## Ag3Ga3SiSe8 (P-4, no. 81)
HSE06 hybrid DFT results
net magnetic moment: 0.00 μB/atom

## Zn3Al2S6 (R3)
HSE06 hybrid DFT results
computed band gap: 3.71 eV

## YPd4AuAl2 (I4/mmm)
r2SCAN meta-GGA results
net magnetic moment: 0.00 μB/atom

## La3SbO3 (C2/m, no. 12)
HSE06 hybrid DFT results
volume: 22.1 Å³/atom
experimental value: volume 22.02 Å³/atom (293 K, diffraction)

## LiCeTiO4 (P4/nmm, no. 129)
r2SCAN meta-GGA results
shear modulus: 57 GPa
Young's modulus: 148 GPa

## BaHg (Pm-3m, no. 221)
r2SCAN with the coupling to phonons results
Sommerfeld coefficient γ in r2SCAN: 4.76 mJ/(mol K²)

## BiIrS (P2_13, no. 198)
r2SCAN meta-GGA results
electronic permittivity by r2SCAN: 19.36

## Ca4HfN4 (P-1, no. 2), (01-1) surface
r2SCAN meta-GGA results
ionization energy: 2.43 eV

## YPdGa (Pnma, no. 62)
r2SCAN, with independent particles results
film's extinction coefficient k at 193 nm: 1.64
film's refractive index n at 193 nm: 1.38

## chalcopyrite copper indium telluride, (110) surface
r2SCAN meta-GGA results
surface energy: 0.35 J/m2

## barium zinc niobate (P-3m1, no. 164)
r2SCAN meta-GGA results
net magnetic moment: 0.00 μB/atom

## ordered Sb2Se1.5S1.5 (P2_1/m, no. 11)
an independent-particle absorption spectrum (r2SCAN+rVV10, shifted to HSE06's gap) results
limiting solar efficiency of a film 30 nm thick: 12.4 %
computed height of the onset of absorption above the band gap: 0.15 eV
birefringence at 589 nm: 1.013
refractive index at 589 nm: 4.52

## HgSn2As2 (R-3m)
r2SCAN+rVV10 results
density: 7.92 g/cm³
energy above competing phases: 60 meV/atom
cohesive energy: 2.77 eV/atom
states at Fermi level: 0.32 per eV per atom

## ilmenite-type ZnTiO3 (R-3)
PBE0 results
volume: 10.3 Å³/atom

## Cs4NbO4 (I-4, no. 82), (100) surface
r2SCAN+rVV10 results
remark: perhaps lowered by a distortion
surface energy: 0.15 J/m2

## SrCaLaBiO6 (Pc), (11-2) surface
r2SCAN meta-GGA results
remark: may be polar
surface energy: 1.16 J/m2

## MgRh3O6 (P2/m)
r2SCAN meta-GGA results
net magnetic moment: 0.04 μB/atom

## Cu2ZnSiSe3S (Cm)
Boltzmann equation in r2SCAN results
ratio of the best direction's lattice thermal conductivity to the worst's at 300 K by the Boltzmann equation in r2SCAN: 1.04
lattice thermal conductivity in its worst direction at 300 K by the Boltzmann equation in r2SCAN: 5.22 W/(m K)
mean width of the phonons, as a share of their frequency, in r2SCAN at 300 K: 2.4 %
mean lattice thermal conductivity at 300 K by the Boltzmann equation in r2SCAN: 5.29 W/(m K)

## CaCu5-type YCo5, (21-32) surface
r2SCAN meta-GGA results
surface energy: 2.10 J/m2

## chromium(III) telluride (P-31c, no. 163)
r2SCAN meta-GGA results
net magnetic moment: 1.21 μB/atom
experimental value: net moment 0.8 μB/atom (from magnetisation measurements)

## Cu2SiS3 (Cmc21)
HSE06 hybrid DFT results
computed band gap: 2.41 eV
experimental value: Cu2SiS3 (phase not stated): band gap 2.56 eV

## AgHg2GaSe2S2 (Cm, no. 8)
HSEsol results
volume: 24.5 Å³/atom

## LaTiOSe2 (C2/m, no. 12)
r2SCAN meta-GGA results
shear modulus: 48 GPa
Young's modulus: 123 GPa

## zinc-blende beryllium polonide
strained cells' levels (r2SCAN, without spin-orbit coupling) results
electrons' deformation potential: 2.2 eV

## Ba3Sc2O6 (I4/mmm, no. 139)
HSE06 hybrid DFT results
lattice thermal conductivity along a at 300 K by the Boltzmann equation in HSE06: 4.56 W/(m K)
lattice thermal conductivity along b at 300 K by the Boltzmann equation in HSE06: 4.56 W/(m K)
lattice thermal conductivity along c at 300 K by the Boltzmann equation in HSE06: 2.77 W/(m K)
free path beyond which half of the heat is carried at 300 K by the Boltzmann equation in HSE06: 12.4 nm
mean lattice thermal conductivity with one isotope of each element at 300 K by the Boltzmann equation in HSE06: 3.97 W/(m K)
share of the heat-carrying phonons' scattering that is by four-phonon collisions at 300 K by the Boltzmann equation in HSE06: 11.5 %

## Al8SiO14 (Pmc2_1, no. 26)
r2SCAN meta-GGA results
computed Kane energy of the transition across the least direct gap: 0.03 eV

## Y2Mn5Co12 (R3m)
r2SCAN meta-GGA results
formation energy: -0.11 eV/atom

## Fe5Zn4 (I4/mmm, no. 139)
r2SCAN meta-GGA results
formation energy: 0.02 eV/atom

## chromium(II,III) fluoride (C2/c, no. 15)
r2SCAN+U+rVV10 results
net magnetic moment: 0.00 μB/atom

## X1-lanthanum oxyorthosilicate
PBE0 results
static dielectric constant: 14.0

## orthorhombic BaSi2 (Pnma), (001) surface
r2SCAN meta-GGA results
ionization energy: 3.27 eV

## Ag2CdSiO4 (I-4, no. 82)
HSE06 hybrid DFT results
formation energy: -1.34 eV/atom